DFT results

crystal	symmetry	system	theory	remark	E_vac − E_VBM [eV]	measured
Cd3STe2	I-4m2	(100)-oriented surface, t_film = 9.1 Å	LDA	-	5.6	-
rhombohedral GeSe	-	2D form, 1 monolayer	LDA	doubtful	5.8	GeSe (orthorhombic layered, Pnma): ionisation energy 5.48 eV (XPS)
zinc-blende Si0.5Ge0.5	-	(110)-oriented surface, 3.9 Å slab, dangling bonds saturated with H	HSE06	-	5.4	-
HfNBr	Pmmn	sheet, 2 layers	PBE	-	6.1	-
4H-SiC	P63mc	(10-10)-oriented surface, 8.0 Å slab, dangling bonds saturated with H	LDA	-	5.2	-
Bi2Sb2SeTe5	Cm	2D form, 1 monolayer	r²SCAN+rVV10+SOC	-	5.2	-
Y2Se3	R-3m	2D form, 3-layer	PBE+D3(BJ)	-	6.5	-
zinc-blende InAs	F-43m	(110)-oriented surface, t_film = 17.2 Å	PBEsol	-	4.8	ionisation energy 5.31 eV (single crystal, (110) face, 2.5e+15 carriers per cm³, 300 K, photoelectric emission)
Al2GaLi3O6	C2/m	(100)-oriented surface, t_film = 4.3 Å	PBEsol	-	4.6	-
ZnCd2Te3	P3m1	(11-20)-oriented surface, t_film = 4.6 Å	HSE06@PBE	-	5.9	-
GaAlP2	Pmc21	(010) surface, 6.7 Å film	PW91	-	5.6	-
SiO2	Cc	(010)-oriented surface, t_film = 13.2 Å	LDA	-	6.9	SiO2 (amorphous): ionisation energy 9.4 eV
Ge2Sb2Te5	Cm	(010) surface, 12.0 Å film	PBEsol	-	4.5	-
α-quartz-type CO2	-	(0001)-oriented surface, t_film = 4.6 Å	PBEsol	-	9.3	-
wurtzite MgO	P63mc	(10-10) surface, 11.4 Å film	r2SCAN	-	5.6	MgO (Fm-3m): ionisation energy 9.1 eV (UPS)
ordered Ba0.5Ca0.5F2	R-3m	(11-20)-oriented surface, t_film = 8.3 Å	PW91	-	6.5	-